Calculated properties

## MoRu4Al3 in I4/mmm
DFT (PBEsol) results
DOS near E<sub>F</sub> (about ±0.2 eV): 0.408 states/eV per atom
G<sub>H</sub>: 119.1 GPa
E<sub>Hill</sub>: 307.6 GPa
single-crystal elastic constant C11: 409.9 GPa
single-crystal elastic constant C12: 160.7 GPa
single-crystal elastic constant C13: 164.7 GPa

## Ta3Nb5C6Si2 in P3m1
r2SCAN-L results
remark: doubtful
DOS near E<sub>F</sub> (about ±0.4 eV): 0.394 states/eV per atom

## Ir<sub>2</sub>PtGe<sub>4</sub> in C2/m, #12
PET-OMat-S (machine-learned potential) results
remark: without LO-TO splitting
highest optical phonon frequency at Γ: 264 cm^-1

## Lu<sub>5</sub>Ir<sub>2</sub>(001) slab in C2/c, #15, 7.0 Å thick film
DFT (PBEsol) results
workfunction: 3.4 eV

## Ti<sub>2</sub>Ge(10-10) slab in P-62m, #189, 11.9 Å thick film
r2SCAN+SOC results
workfunction: 4.0 eV

## K<sub>2</sub>Pd<sub>3</sub>Te<sub>4</sub>(001) slab in Fmmm, #69, 20.2 Å thick film
optB88-vdW results
surface energy σ: 0.2 J/m^2

## CoNi<sub>2</sub>AgAl<sub>4</sub> in P4/mmm, #123, Ni<sub>Ag</sub><sup>0</sup>, 32 atoms/cell
PBEsol+DMFT results
largest persistent d-electron local moment in the paramagnet: 0.394 μB
instantaneous d-shell moment (maximum over sites): 1.351 μB

## kesterite-type copper zinc germanium sulfide, Te_Ge defect, on 1 of 5 sublattice sites
r2SCAN-L results
theoretical largest gap near E<sub>F</sub>: 0.931 eV
theoretical energy gap between occupied and unoccupied states: 0.931 eV
observed: undoped Cu2ZnGeS4 (I-4): band gap 2.25 eV (single crystal, spectroscopic ellipsometry at room temperature)

## In3Al3As2Sb4 in Cm, neutral Al vacancy (next to 1 As and 3 Sb), 36-atom cell, from the pure elements
r2SCAN+SOC results
remark: doubtful: it includes the strain energy of another functional's geometry
formation enthalpy: 1.9 eV

## Ga<sub>6</sub>P<sub>5</sub>Sb in Cm, #8, Pb<sub>Ga</sub> (site 1 of 4), 1 in every 18 substituted
PBEsol+D3(BJ) results
remark: doubtful: it includes the strain energy of another functional's geometry
substitution energy E<sub>sub</sub>: 1.6 eV

## beta′-MoO<sub>3</sub>
HSE06 hybrid DFT results
theoretical largest gap near E<sub>F</sub>: 2.821 eV
theoretical energy gap between occupied and unoccupied states: 2.821 eV
observed: MoO3 (orthorhombic alpha-MoO3, Pnma): band gap 3.2 eV

## MnNi<sub>2</sub>Al<sub>3</sub>(110) slab in P4/mmm, #123, 7.9 Å thick film
HSE12 results
workfunction: 4.8 eV